DFT results

Ti2W2CoPt3Si8 (C2/m) by r2SCAN → formation energy -0.4 eV atom⁻¹
MgCdZnS3 (Cm) by HSE06 → formation energy -1.1 eV atom⁻¹
Ti2Pt3 (Cmcm) by r2SCAN → formation energy -1.0 eV atom⁻¹
La4SnSe3 (I4/mmm) by r2SCAN → formation energy -2.0 eV atom⁻¹
La2ScInO6 (P21/c) by MACE-MPA-0 (machine-learned potential) → formation energy -3.2 eV atom⁻¹
Sn2HgBi2 (P-1) by r2SCAN (remark: doubtful: it includes the strain energy of another functional's geometry) → formation energy 0.1 eV atom⁻¹
In2Ga4As3Sb3 (P31m) by PET-OMat-S+D3(BJ) (machine-learned potential) → formation energy -0.1 eV atom⁻¹
AgGa2AsSeS (C2221) by PBEsol → formation energy -0.4 eV atom⁻¹
AlBN2 (Pc) by BLYP (remark: doubtful: it includes the strain energy of another functional's geometry) → formation energy -1.2 eV atom⁻¹
theta-Al2Cu (I4/mcm) by r2SCAN+D3(BJ) (remark: doubtful: it includes the strain energy of another functional's geometry) → formation energy -0.1 eV atom⁻¹ [observed: formation enthalpy = -40.2 kJ/mol (θ)]
TaPd2 (I4/mmm) by r2SCAN → formation energy -0.5 eV atom⁻¹
TiSnTaS6 (Cm) by BEEF-vdW (remark: doubtful: it includes the strain energy of another functional's geometry) → formation energy -0.9 eV atom⁻¹
PtAg3Zn4 (P4/mmm) by r2SCAN+SOC (remark: doubtful: it includes the strain energy of another functional's geometry) → formation energy -0.2 eV atom⁻¹
Y6AsSb5 (C2/m) by SevenNet-l3i5 (machine-learned potential) → formation energy -1.2 eV atom⁻¹
NiCuZnAl (P4mm) by r2SCAN-L (remark: doubtful: it includes the strain energy of another functional's geometry) → formation energy -0.3 eV atom⁻¹
ordered In0.5Al0.5P0.5Sb0.5 (P3m1) by PBEsol → formation energy -0.2 eV atom⁻¹
Au3InSbBi (P21/m) by PET-OMAD-S (machine-learned potential) (remark: doubtful: it relaxed to a cell whose proportions differ from the given one's by over 8%) → formation energy -0.1 eV atom⁻¹
β-Ba2TiO4 by PBEsol → formation energy -3.1 eV atom⁻¹ [observed: formation enthalpy = -2243 kJ/mol, or -3.321 eV per atom]
V4In2CN (P-3m1) by PBEsol → formation energy -0.6 eV atom⁻¹
ordered Ba0.5Ca0.5RuO3 (Pmn21) by MS-PBEl (remark: doubtful: it includes the strain energy of another functional's geometry) → formation energy -1.7 eV atom⁻¹
Mg5Cu4Zn (P4/mmm) by HSE06 (remark: doubtful: it includes the strain energy of another functional's geometry) → formation energy -0.1 eV atom⁻¹
Ti6Si2C (P-62m) by revTPSS (remark: doubtful: it includes the strain energy of another functional's geometry) → formation energy -0.8 eV atom⁻¹
ordered Na0.5Li0.5RaAgAs2 (C222) by PBEsol → formation energy -0.6 eV atom⁻¹
Cu7Al (R-3m) by PBEsol → formation energy 0.0 eV atom⁻¹